Computed values

PBE+D3 predicts that Ga3AlAs2Sb2 (P3m1) (remark: doubtful: it includes the strain energy of another functional's geometry) has an E$_{form}$ of -0.2 eV per atom.

DFT-PBEsol predicts that orthorhombic TaNbP$_2$ (Imm2, no. 44) has a unit-cell parameter a of 3.307 Å, a cell length b of 3.321 Å, a lattice parameter c of 11.29 Å, a crystallographic density D$_x$ of 8.992 g/cm³, a ⟨d$_{NN}$⟩ of 2.513 Å and a minimum distance between any two atoms of 2.513 Å.

PBE0@PBE predicts that a neutral O vacancy (4-fold site) in monoclinic ZrO2 (P21/c) (24-atom cell) has a theoretical width of the largest electronic gap close to E$_F$ of 3.199 eV and a theoretical energy gap between occupied and unoccupied states of 2.678 eV. In experiments on undoped ZrO2 (P21/c), the band gap is 5.5 eV.

DFT-PBE predicts that KBiS2 (R-3m) has a theoretical smallest valence-to-conduction band gap at the same k-point of 1.772 eV. When KBiS2 (alloy, Fm-3m) is measured, the band gap is 1.23 eV (diffuse reflectance).

PBE+D3(BJ) predicts that a sheet of InGaSe2 (R3m) (2 layers) has a cleavage energy E$_{cl}$ of 0.3 J/m2.

non-SCC DFTB (tight binding) predicts that the (0001) facet of β-trisilicon tetranitride (5.9 Å film) has a surface energy per unit area of 1.6 J/m2. In experiments on Si3N4 (phase not stated), the mean surface energy is 1.8 J/m² (clean powder surface).

DFT-PBEsol predicts that rhombohedral Na$_2$TaNbS$_6$ (R3, no. 146) has an E$_{form}$ of -0.9 eV per atom.

rSCAN predicts that a neutral vacant tellurium site in a sheet of WSeTe (36-atom cell) (remark: doubtful) has an E$_{vac}$ − E$_{VBM}$ of 5.6 eV.

DFT-PBE predicts that As substituting for Si (site 2 of 2) in TaTi3Si4 (Pmmm) (12.5% As) has a unit-cell parameter a of 3.597 Å, a cell length b of 4.550 Å, a lattice parameter c of 7.484 Å, a mean dopant-site bond length (CN = 12) of 2.830 Å and a relative change in mean atomic volume of 1.984 %.

DFT (LDA) predicts that a neutral In vacancy in Y2InN3 (Immm) (30-atom cell, from the pure elements) (remark: doubtful: it includes the strain energy of another functional's geometry) has a defect formation energy of 5.2 eV.

PBE+D3(BJ) gives neutral antisite tin on the arsenic sublattice in rock-salt tin monoarsenide (Fm$\bar{3}$m, no. 225) (32-atom cell, As-rich) a defect formation energy of 0.7 eV.

DFT-PBEsol predicts that neutral antisite lutetium on the aluminum sublattice (12-fold site) in hexagonal LuThAl$_6$ (P$\bar{6}$m2, no. 187) (24-atom cell) has a density of states N(E) averaged over approximately E$_F$ ± 0.4 eV of 0.434 states/eV per atom.

rev-vdW-DF2 predicts that lanthanum at the zirconium position in monoclinic ZrSe$_3$ (zirconium triselenide) (P2$_1$/m, no. 11) (25% La) has a density of states N(E) averaged over approximately E$_F$ ± 0.4 eV of 0.374 states/eV per atom.

DFT-PBEsol gives the (10$\bar{1}$0) facet of trigonal Ga$_2$InN$_3$ (P$\bar{3}$m1, no. 164) (8.0 Å film) a ⟨d$_{NN}$⟩ of 1.965 Å, a distance between the top and bottom atomic planes of the slab of 7.033 Å and a minimum distance between any two atoms of 1.901 Å.

RPBE gives the (100) surface of NaZnSb (P4/nmm) (4.4 Å film) a theoretical smallest valence-to-conduction band gap at the same k-point of 0.845 eV.

DFT-PBEsol gives the (100) surface of Na5Cl3Br2 (C2/m) (18.2 Å film) an E$_{vac}$ − E$_{VBM}$ of 6.5 eV.

DFT (r2SCAN) gives chlorine at the tellurium position (next to 3 Ti) in a sheet of TiPtSe$_2$Te$_2$ (1 in 8) an energy of substitution of -1.1 eV.

DFT-PBEsol gives alpha-elemental tin (Fd$\bar{3}$m, no. 227) a volume per atom of 35 Å³/atom. When Sn (Fd-3m) is measured, the volume is 34.19 Å³/atom (diffraction).

PET-MAD-S 1.6+D3(BJ) (machine-learned potential) predicts that the (11-20) surface of Ga2AlP2Sb (P3m1) (4.1 Å film) has a surface energy per unit area of 0.7 J/m2.

DFT-PBE predicts that a (001) film of TiSi2 (about 8 Å thick, with Zr for the outermost Ti) has a density of states N(E) averaged over approximately E$_F$ ± 0.2 eV of 0.571 states/eV per atom.

r2SCAN+rVV10 gives monoclinic TaWS$_2$Te$_2$ (Cm, no. 8) (remark: doubtful: it includes the strain energy of another functional's geometry) an E$_{form}$ of -0.6 eV per atom.

DFT (r2SCAN) predicts that the (100) facet of orthorhombic Cu$_3$Al (Pmmn, no. 59) (6.3 Å film) has a surface energy per unit area of 1.5 J/m2.

r2SCAN+D3(BJ) gives bromine at the selenium position in trigonal Ga$_4$SeS$_3$ (P3m1, no. 156) (under -2.4% of biaxial strain in the (0001) plane, 1 in 4) a net spin magnetic moment per cell of 1 Bohr magnetons and a maximum site-projected spin moment of 0.064 Bohr magnetons.

DFT-PBEsol predicts that the (11-20) surface of KHgSb (P63/mmc) (9.6 Å film) has an E$_{vac}$ − E$_{VBM}$ of 3.9 eV.